* Cu2 Te1 (I4₁32, #214), without spin polarization: r²SCAN+rVV10 volumetric mass density 7.71 g/cm³, E_coh 3.51 eV atom⁻¹, electronic density of states at the Fermi level N(EF) 0.162 per eV per atom [observed: Cu2 Te1 (phase not stated): density = 7.27 g/cm³, cohesive energy = 3.18 eV per atom (heats of formation)]
* rhombohedral Ni₃Se₂ (R32, #155): r²SCAN calculated band-gap energy 0.00 eV
* Fe4 Nb4 P4 Ta1 (I4/m, #87): r²SCAN cell volume per atom 13.6 Å³/atom
* W2As2O9 (Pmn21): r²SCAN+rVV10 enthalpy of formation -1.91 eV atom⁻¹
* Cd1 F6 Hg2 (Cmce, #64): r²SCAN magnetic moment per atom 0.00 Bohr magnetons per atom
* PdScAlTe5 (C2/m), no spin: r²SCAN+rVV10 cell volume per atom 29.1 Å³/atom
* Au1 Bi1 O6 Sc2 (C2/m, #12): r²SCAN+rVV10 cell volume per atom 13.5 Å³/atom
* needle-like SrHfSe₃(100) surface (Pnma, #62): r²SCAN+rVV10 ionization potential (IP) 6.02 eV
* H1 Ni3 Sc1 (P6₃/mmc, #194): r²SCAN+DMFT at 600 K with a fixed double counting minimum of the magnetic-ion character at the VBM and at the CBM (DMFT, 0 if gapless or if the gap is set by a wide band) 0.00 %
* PrNd3 (I4/mmm): r²SCAN volumetric mass density 6.65 g/cm³, formation energy ΔEcp relative to the most competing phases 21 meV atom⁻¹, electronic density of states at the Fermi level N(EF) 1.33 per eV per atom
* Ca1 O4 Sc2 (Fd3̄m, #227): the RPA on formation and cohesion (on r²SCAN's orbitals) ΔEf^RPA -3.68 eV atom⁻¹, RPA cohesive energy 6.43 eV atom⁻¹
* Mn1 Mo2 O7 (C2/c, #15): HSE06 calculated smallest direct gap 3.05 eV, calculated band gap with SOC 3.04 eV
* Cr1 O4 Os1 (Pnc2, #30): r²SCAN site magnetic moment (max.) 2.25 Bohr magnetons, magnetization 0.00 T
* Au1 Ni1 Pd1 (Cmcm, #63): r²SCAN volumetric mass density 13.82 g/cm³, E_coh 4.07 eV atom⁻¹, electronic density of states at the Fermi level N(EF) 0.719 per eV per atom
* Li3 Mg1 N12 Ti6 V2 (P1̄, #2): r²SCAN site magnetic moment (max.) 0.66 Bohr magnetons, magnetization 0.00 T, absolute DOS spin polarization at EF 0.00 %, energy by which FM order is favored over the best competing order -39 meV per magnetic atom
* Mn2Co4AlSi (P4/mmm): r²SCAN site magnetic moment (max.) 3.08 Bohr magnetons, magnetization 1.18 T, absolute DOS spin polarization at EF 92 %, energy by which FM order is favored over the best competing order 117 meV per magnetic atom
* Bi2 Sn1 Zn1 (I4̄2d, #122): r²SCAN+rVV10 magnetic moment per atom 0.00 Bohr magnetons per atom
* Li4 Mn1 Te3 (P3̄m1, #164): r²SCAN+rVV10 shear modulus G 15 GPa, Young's modulus E 38 GPa
* NiPd3Au7 (Cm), double counting: fixed, bands: r2scan, kelvin: 600: r²SCAN+DMFT at 600 K with a fixed double counting minimum of the magnetic-ion character at the VBM and at the CBM (DMFT, 0 if gapless or if the gap is set by a wide band) 0.00 %
* C1 Co1 La1(102) surface (P4₂/mmc, #131), without spin polarization: PBEsol E_surf 1.21 J m⁻²
* O2 Te1 Zn3 (P1, #1): r²SCAN+rVV10 enthalpy of formation -1.23 eV atom⁻¹
* O5 V2 (Cm, #8): HSE06 calculated band-gap energy 1.21 eV [observed: O5 V2 (orthorhombic alpha-O5 V2, Pmmn): optical gap = 2.47 eV (powder, UV-Vis absorption)]
* Mg5 Rh6 Sb1 (Immm, #71): PBEsol+DMFT at 600 K with a fixed double counting minimum of the magnetic-ion character at the VBM and at the CBM (DMFT, 0 if gapless or if the gap is set by a wide band) 0.00 %
* Ca3AsN (Pnma): HSE06 calculated band-gap energy 1.70 eV
* N4 Na1 Ti3(011̄8) surface (R3̄m, #166): r²SCAN E_surf 1.14 J m⁻²
* Bi4 Sc1 Si1 (C2/m, #12), without spin polarization: r²SCAN+rVV10 cell volume per atom 29.4 Å³/atom
* ilmenite AgSbO₃ (R3̄, #148): r²SCANh calculated band-gap energy 1.62 eV [observed: optical gap = 2.5 eV (at room temperature, by spectroscopic ellipsometry, on a pressed pellet)]
* Fe1 In2 Li2 O5 (Cm, #8): r²SCAN+U volumetric mass density 5.88 g/cm³, formation energy ΔEcp relative to the most competing phases 35 meV atom⁻¹
* Cu1 O2 Zn1 (Pna2₁, #33): r²SCAN+U (remark: not an altermagnet) current spin polarization P (maximized over direction) 0.00 %, maximum altermagnetic spin splitting 0.00 eV, mean altermagnetic band splitting 0.000 eV
* Fe7Ge (I4/mmm), (114) surface: r²SCAN E_surf 2.08 J m⁻²
* W1 Zr1 (R3̄m, #166): PET-OMat, harmonic, on a structure that the potential relaxed and DFT didn't MLIP-predicted lowest ω_opt(Γ) (< 0 if imaginary) -36 cm^-1, highest Γ-point phonon frequency without LO-TO splitting (machine-learning potential) 264 cm^-1, lowest vibrational wavenumber among modes that double the unit cell (machine-learned force field, negative when imaginary) -36 cm^-1, frequency of the most unstable phonon mode with a machine-learned interatomic potential (negative, or 0 if all modes are stable) -36 cm^-1, highest phonon frequency from a machine-learned interatomic potential 264 cm^-1
* La2 O5 Zr1 (R3̄m, #166): r²SCAN enthalpy of formation -3.46 eV atom⁻¹